Computed values

Ta₃Ga in Pm3̄n
functional: SevenNet-0 (machine-learned potential)
remark: without LO-TO splitting
top zone-centre optical mode: 206 cm-1

V₅Si in Cmmm
functional: DFT-LDA
remark: doubtful: it includes the strain energy of another functional's geometry
heat of formation: -0.24 eV/atom

GaIn₆N₂As₅ in R3m
functional: HSE06 hybrid DFT
theoretical bandgap energy: 0.00 eV

Au2AgZn in P4/mmm
functional: GGA-PBEsol
elastic Debye temperature θ_D: 180.5 K

SrAl2C2 in P-3m1, +0.5% biaxial strain in the (0001) plane
functional: PET-OMat-S (machine-learned potential)
strain energy: 0.623 meV per atom
mean in-plane stress (negative in compression): 1.365 GPa

lithium metagermanate in Cmc2₁
functional: r2SCAN meta-GGA
D_calc: 3.537 g/cc
⟨d_NN⟩: 1.802 Å
a-axis lattice constant: 9.583 Å
unit-cell parameter b: 5.432 Å
unit-cell edge length c: 4.853 Å
average distance from the Ge site to its 4 nearest neighbors: 1.771 Å
lab value: density 3.5 g/cm³ (single crystal, 293 K, ultrasonic velocity), a = 9.634, b = 5.481, c = 4.843 Å (diffraction, on the paper's own axes)

LiO₈ in Cm
functional: PET-OMAD-S (machine-learned potential)
lowest optical phonon frequency at Γ (imaginary shown as negative): -55.04 cm-1

WTaNb₂C₂ in P3m1
functional: GGA-PBEsol
heat of formation: -0.49 eV/atom